{"compound": "α-platinum dioxide", "space_group": "P63mc", "system": "free-standing 2D crystal, 1 layer thick", "method": "GGA-PBEsol", "calculated smallest direct gap [eV]": 2.062}
{"compound": "Sr2HfO4", "space_group": "Pbam", "system": "(010) surface, 5.2 Å film", "method": "PBE0@PBE", "calculated smallest direct gap [eV]": 4.943}
{"compound": "WMo2S6", "space_group": "Cm", "method": "GGA-PBEsol", "calculated smallest direct gap [eV]": 1.241}
{"compound": "GeSi2N4(010) surface", "space_group": "P21/m", "system": "7.4 Å thick film", "method": "HSE", "calculated smallest direct gap [eV]": 2.201}
{"compound": "In2SeS", "space_group": "C2/m", "system": "free-standing 2D crystal, number of layers: 2", "method": "PBE0@PBE", "calculated smallest direct gap [eV]": 3.025}
{"compound": "SiGe(001) surface", "space_group": "Pnma", "system": "H-terminated 10.3 Å slab", "method": "GLLB-SC", "calculated smallest direct gap [eV]": 1.162}
{"compound": "gallium antimonide (GaSb)", "system": "slab model of the (10-10) surface, thickness of about 8 Å, with substitution of the outermost Sb by P", "method": "PBE0@PBE", "calculated smallest direct gap [eV]": 1.962}
{"compound": "Al2NP", "space_group": "P3m1", "method": "HSE", "calculated smallest direct gap [eV]": 0.352}
{"compound": "MgCdSe2(11-20) surface", "space_group": "P3m1", "system": "6.5 Å thick film", "method": "GGA-PBEsol", "calculated smallest direct gap [eV]": 2.122}
{"compound": "GeBiSbTe4", "space_group": "C2/m", "system": "free-standing 2D crystal, 1 layer thick", "method": "HSE", "calculated smallest direct gap [eV]": 1.279, "experiment": "bulk GeBiSbTe4 (trigonal, R-3m): band gap 0.2 eV"}
{"compound": "SrMg2CO", "space_group": "P3m1", "method": "HSE", "calculated smallest direct gap [eV]": 0.228}
{"compound": "lead(II) oxide (PbO)", "space_group": "Pmn21", "system": "free-standing 2D crystal, 1 layer thick", "method": "HSE06@PBE", "calculated smallest direct gap [eV]": 3.290, "experiment": "bulk PbO (P4/nmm): smallest direct gap 2.84 eV (300 K, optical absorption)"}
{"compound": "CsRbCl2", "space_group": "P4/mmm", "method": "HSE06@PBE", "calculated smallest direct gap [eV]": 6.179}
{"compound": "K2Sn2AsSb", "space_group": "P3m1", "system": "(11-20) surface, 6.5 Å film", "method": "PBE0@PBE", "calculated smallest direct gap [eV]": 1.406}
{"compound": "Bi3SbS2Te4", "space_group": "Cm", "system": "free-standing 2D crystal, number of layers: 2", "method": "r2SCAN+D4", "calculated smallest direct gap [eV]": 0.739}
{"compound": "wurtzite AlN", "space_group": "P63mc", "system": "(11-20) surface, 9.4 Å film", "method": "HSE03", "calculated smallest direct gap [eV]": 3.948, "experiment": "bulk AlN (wurtzite, P63mc): band gap 6.1 eV (0 K)"}
{"compound": "BiSb", "space_group": "R3m", "system": "(11-20) surface, 8.9 Å film", "method": "HSE", "calculated smallest direct gap [eV]": 0.618}
{"compound": "Ga2AlP2As", "space_group": "Cm", "method": "PBE0@PBE", "calculated smallest direct gap [eV]": 3.004}
{"compound": "Cd2HgSeTe2", "space_group": "Imm2", "system": "(010) surface, 6.9 Å film", "method": "r²SCAN", "calculated smallest direct gap [eV]": 1.365}
{"compound": "SrCaH4", "system": "slab model of the (010) surface, thickness ≈ 14 Å, indices referred to the ordered cell", "method": "HSE", "calculated smallest direct gap [eV]": 3.504}
{"compound": "LaCuOSe", "space_group": "P4/nmm", "system": "(100) surface, 4.0 Å film", "method": "HSE03", "calculated smallest direct gap [eV]": 1.901, "experiment": "bulk LaCuOSe (P4/nmm): band gap 2.8 eV (direct)"}
{"compound": "BiSbTe3", "space_group": "R3m", "system": "free-standing 2D crystal, number of layers: 3", "method": "PBE0@PBE", "calculated smallest direct gap [eV]": 0.962}
{"compound": "orthorhombic CsPbBr3", "space_group": "Pnma", "system": "(010) surface, 4.5 Å film", "method": "GGA-PBEsol", "calculated smallest direct gap [eV]": 3.810}
{"compound": "Sc4InN5", "space_group": "I4/m", "method": "GGA-PBE", "calculated smallest direct gap [eV]": 1.543}
{"compound": "3R-molybdenum disulfide", "space_group": "R3m", "method": "LDA", "calculated smallest direct gap [eV]": 1.835}
{"compound": "InGa2Se2S", "space_group": "Cm", "system": "free-standing 2D crystal, 1 layer thick", "method": "PBE0@PBE", "calculated smallest direct gap [eV]": 3.510}
{"compound": "3R-tungsten disulfide", "space_group": "R3m", "system": "free-standing 2D crystal, 1 layer thick", "method": "PBE0@PBE", "calculated smallest direct gap [eV]": 3.111, "experiment": "bulk WS2 (3R, R3m): smallest direct gap 2.06 eV (77 K, A exciton transition energy, exciton binding not added)"}
{"compound": "tetragonal InTe", "space_group": "I4/mcm", "system": "(100) surface, 8.6 Å film", "method": "LDA", "calculated smallest direct gap [eV]": 0.678, "experiment": "bulk InTe (I4/mcm): band gap 0.22 eV (polycrystal, optical absorption)"}
{"compound": "β-tin nitride(0001) surface", "system": "8.6 Å thick film", "method": "HSE", "calculated smallest direct gap [eV]": 1.055, "experiment": "bulk Sn3N4 (Fd-3m): band gap 1.6 eV (powder, soft X-ray absorption and emission spectroscopy)"}
{"compound": "In2PSb(11-20) surface", "space_group": "P3m1", "system": "8.7 Å thick film", "method": "GGA-PBE", "calculated smallest direct gap [eV]": 1.105}
{"compound": "Na2HCl", "system": "slab model of the (11-20) surface, ~7 Å thick ({110} of the parent cubic lattice), outermost Cl replaced by F", "method": "GGA-PBEsol", "calculated smallest direct gap [eV]": 2.917}
{"compound": "Ga5P4Sb", "space_group": "Imm2", "system": "(100) surface, 8.0 Å film", "method": "HSE06@PBE", "calculated smallest direct gap [eV]": 1.789}